First-principles data

Formula & Space group & System & Functional & Remark & Cell volume per atom [Å³/atom] & observed \\
\hline
LaP5 & No. 11 & +0.75% biaxial strain in the (001) plane & MACE-MPA-0+D3(BJ) (machine-learned potential) & doubtful: it relaxed to a cell whose proportions differ from the given one's by over 8% & 19 & - \\
3C-SiC & - & at 2.5 GPa & Tersoff (force field) & - & 10 & SiC (F-43m) at ambient pressure: volume 10.35 Å³/atom (diffraction) \\
CoPd & No. 187 & +0.75% uniaxial strain along [0001] & MACE-MPA-0 (machine-learned potential) & - & 14 & - \\
BaCaZr2O6 & No. 123 & at 10 GPa & PBE & - & 14 & - \\
ScTaO4 & P-4m2 & - & MACE-MPA-0 (machine-learned potential) & - & 11 & - \\
PbHgS2 & No. 166 & - & PBEsol & - & 23 & - \\
ZnTeO4 & No. 216 & - & PET-OMAD-S (machine-learned potential) & - & 27 & - \\
bcc Sn & Im-3m & - & PET-MAD-S 1.6 (machine-learned potential) & - & 27 & Sn (I41/amd): volume 27.05 Å³/atom (diffraction) \\